{"compound": "TaNbPd6", "space_group": "P21/m", "system": "2 + 2 superlattice", "method": "DFT-r2SCAN", "V/N [Å³/atom]": 15.3}
{"compound": "trigonal PdTe2", "space_group": "P-3m1", "method": "r²SCAN+D3(BJ)", "V/N [Å³/atom]": 24.3, "experiment": "volume = 23.90 Å³/atom (113 K, diffraction)"}
{"compound": "orthorhombic BaAu2AlGa", "space_group": "Pmm2", "system": "SL with (m, n) = (1, 1)", "method": "WC", "V/N [Å³/atom]": 22.2}
{"compound": "tetragonal Ba2HgSn", "space_group": "P4/mmm", "method": "DFT-r2SCAN", "V/N [Å³/atom]": 37.6}